Simulation summary

DFT-r2SCAN predicts that ordered Sn₀.₄₅Ge₀.₁₅Si₀.₄ (C2) (ε_[001] = -1%, uniaxial) has a longest Si–X distance (X = first-shell neighbor) of 2.611 Å and an avg. transverse strain ε_T of 0.290 %.

Experiment gives Se (P3221) a smallest direct gap of 1.95 eV (at an unstated temperature). DD-RSH-CAM predicts that Se (C2221) has a computed lowest direct bandgap of 1.993 eV.

DFT-PBEsol gives Ge₂Ta₂W (P4/mbm) (+3% (001) biaxial strain) a volume per atom of 16 Å³/atom.

PET-OMat-S (machine-learned potential) predicts that Ca₃Mg (Cmcm) (ε_[001] = +1.5%, uniaxial) has an energy difference ΔE with respect to the unstrained lattice of 0.346 meV/atom and an axial stress under uniaxial loading (tensile positive) of 0.201 GPa.

SevenNet-l3i5+D3(BJ) (machine-learned potential) gives Si5GeN8 (Cc) a formation energy of -1.1 eV/atom.

DFT-PBEsol predicts that a free-standing 2D crystal of thallium(I) oxide (Tl₂O) has a lowest q = 0 optical phonon frequency ν_opt (minus sign if imaginary) of 43.65 cm^-1.

r2SCAN+D3(BJ) gives CCl₂Se₄ (Pna2₁) (remark: doubtful: it relaxed to a cell whose proportions differ from the given one's by over 8%) a hole conductivity effective mass (directional harmonic mean) of 4.862 mₑ.

DFT (LDA) gives CrVZrN3 (P3m1) a magnetization M of 0.3 μB/atom.

GW (G0W0 from HSE06) gives C₂₀H₂₀S₂ (P1̄) (under 2 GPa pressure) a computed lowest direct bandgap of 4.482 eV.

DFT-r2SCAN gives B3Al5As3P5 (R3m) a mass density of 3.150 g/cm³, a mean distance to the closest neighbouring atom of 2.193 Å, a cell length a of 3.685 Å, a lattice parameter c of 73.56 Å and an average nearest-neighbor distance at the 4-coordinate P site of 2.255 Å.

SOGGA predicts that Fe₁₂GaGe₃ (Imm2) (ferromagnetic order) has a magnetization M of 1.6 μB/atom.

MACE-MPA-0 (machine-learned potential) gives GeO₄Pt (I4₁md) a formation energy of -1.2 eV/atom.

rVV10 gives Cr₅Ru₃ (Cmmm) (at the lattice parameters of Cr₅Fe₃) a DOS near E_F (about ±0.2 eV) of 0.998 states/eV per atom.

GFN1-xTB (tight binding) predicts that Al₃As₆Ga₂In (P3m1) (ε_[112̄0] = -1.6%, uniaxial) has an energy difference ΔE with respect to the unstrained lattice of -1.847 meV/atom and an axial stress under uniaxial loading (tensile positive) of -0.766 GPa.

DFT-PBEsol predicts that ordered Sr₁.₅Ca₁.₅Si₅ (C2) has a DOS near E_F (about ±0.4 eV) of 0.346 states/eV per atom.

PBEsol+DMFT predicts that GaMnNi₂ (I4/mmm) (under 10 GPa pressure) has a largest lasting magnetic moment of any d shell in the paramagnetic regime of 3.218 Bohr magnetons and a highest instantaneous on-site magnetic moment of the d electrons of 3.433 Bohr magnetons.

HSE06+D3(BJ) gives Ti2VS2Se4 (P3m1) a computed band-gap energy of 0.0 eV.

DFT-HSE06 gives Cl₆GeMn₂ (C2/m) (90° spin spiral) a magnetization M of 0.0 μB/atom.

DFT-HSE06 predicts that CsFeLiS₂ (Cmme) (120° spin spiral) has a magnetization M of 0.0 μB/atom.

SevenNet-0 (machine-learned potential) predicts that In₅Ni₂ (C2/m) (remark: without LO-TO splitting) has a highest-frequency Γ mode without LO–TO splitting of 210 cm^-1.

DFT-PBEsol predicts that Au₂BaS₃SeSi (C2) (ordering with C2 symmetry, 40% of pairs unlike) has a formation energy of -0.8 eV/atom.

optPBE-vdW gives In₂PSn (P6₃/mmc) a formation energy of 0.0 eV/atom.

DFT-PBEsol predicts that BaFeP₂Pt (F222) has a B_0 of 74 GPa.

In the lab, Zr (P63/mmc) shows a shear modulus of 37.5 GPa (298 K, ultrasonic sound velocities) and a longitudinal speed of sound of 4.65 km/s (polycrystal, 293 K). In the lab, Zr (hcp, P63/mmc) shows a Young's modulus of 96 GPa and a Poisson's ratio of 0.33 (polycrystal, 97.6% purity, textured). DFT-r2SCAN gives face-centered cubic zirconium a DOS near E_F (about ±0.2 eV) of 1.423 states/eV per atom, an avg. Fermi velocity v_F of 4.943 10⁵ m/s, a Hill shear modulus of 34.80 GPa, a polycrystalline Young's modulus (Hill) of 92.46 GPa, a Hill-averaged Poisson ratio of 0.328 and a longitudinal sound speed in the polycrystalline material of 4.580 km s⁻¹.